DFT results

Task: estimate the HSE result for hexagonal Sc2NbB6 (P6/mmm).
Answer: calculated energy band gap 0.00 eV

Task: estimate the HSE result for monoclinic AgGaSeSO8 (C2/m) (C2/m order with 0% unlike pairs).
Answer: calculated energy band gap 3.67 eV

Task: estimate the RS-DDH result for Mg2PbCl6 (P-31m) (-1.5% biaxial strain in the (0001) plane).
Answer: calculated energy band gap 6.18 eV

Task: estimate the r2SCAN-L result for orthorhombic Sc5SeS4 (Immm) (-1% uniaxial strain along [100]).
Answer: calculated energy band gap 0.00 eV

Task: estimate the PBEsol+DMFT result for tetragonal SrCrO2 (P4/mmm) (remark: not the ground state).
Answer: calculated energy band gap 1.83 eV

Q: What does r²SCAN give for trigonal Rb3Cs3Cd6AsP5 (P31m)?
A: The calculated energy band gap is 0.56 eV.

Task: estimate the GGA-PBEsol result for Pd2Cu2Sn (C2/m) (+3% biaxial strain in the (001) plane).
Answer: calculated energy band gap 0.00 eV

Task: estimate the evGW0@r2SCAN result for SrLaAlO4 (I4mm).
Answer: calculated energy band gap 5.36 eV

Q: What does LDA give for SnO2 (I-42d) (remark: doubtful: it relaxed to a cell whose proportions differ from the given one's by over 8%)?
A: The calculated energy band gap is 2.29 eV.
As measured, SnO2 (rutile, P42/mnm) has a band gap of 3.54 eV (298 K, direct).

Q: What does HSE03 give for monoclinic S (P2_1/c) (-1.2% biaxial strain in the (100) plane)?
A: The calculated energy band gap is 3.04 eV.
When unstrained S (orthorhombic, Fddd) is measured, the band gap is 2.6 eV.

Q: What does GGA-PBEsol give for tetragonal Mn2FePtPd2 (P4mm) (+1.5% uniaxial strain along [110]) (remark: not the ground state)?
A: The calculated energy band gap is 0.00 eV.

Task: estimate the PBEsol+DMFT result for tetragonal FeCo2Ni (P4/mmm) (on the lattice of WCo2Ni).
Answer: calculated energy band gap 0.00 eV

Task: estimate the M06-2X result for tetragonal CSe2 (P4_2/mnm) (started as P41212) (remark: doubtful: differences from other cells or methods may come from unequal k-meshes, smearings or other settings).
Answer: calculated energy band gap 4.58 eV

Q: What does r2SCAN+D3(BJ) give for triclinic C12H8N2O4 (P-1)?
A: The calculated energy band gap is 2.55 eV.

Q: What does r²SCAN give for monoclinic HfZrVTe6 (Cm) (spins ferromagnetic)?
A: The calculated energy band gap is 0.00 eV.

Task: estimate the M06-HF result for rhombohedral Mg2PbHg4Te7 (R3m).
Answer: calculated energy band gap 5.44 eV

Q: What does LDA give for Ag2SnSe2Te (Cmc21) (at 1 GPa)?
A: The calculated energy band gap is 0.00 eV.

Q: What does HSE give for LaWO4 (Cmmm)?
A: The calculated energy band gap is 0.00 eV.

Task: estimate the HSE result for monoclinic LuHO2 (P2_1/m).
Answer: calculated energy band gap 5.60 eV

Q: What does r²SCAN give for tetragonal In4Ga2Sb3As3 (P-4m2)?
A: The calculated energy band gap is 0.00 eV.

Q: What does rev-vdW-DF2 give for tetragonal Bi2OS2 (P4/nmm) (at 2 GPa)?
A: The calculated energy band gap is 0.86 eV.
In experiments on Bi2OS2 (P4/nmm), the optical gap is 0.99 eV (from a Tauc plot that assumes a direct transition, at an unstated temperature, by diffuse reflectance, on a powder).

Task: estimate the HSE result for PbZrO3 (Amm2) (+1.5% uniaxial strain along [001]).
Answer: calculated energy band gap 3.71 eV

Q: What does B1WC give for orthorhombic SO2 (Aea2)?
A: The calculated energy band gap is 4.41 eV.

Task: estimate the r2SCANh result for monoclinic C34H28N4 (C2/m) (at 1.5 GPa).
Answer: calculated energy band gap 1.54 eV